MgH2 (magnesium hydride) (Pnma, orthorhombic) | vdW-DF | cell volume per atom 8.6 A^3/atom [expt.: MgH2 (P42/mnm): volume = 10.27 Å³/atom (diffraction)]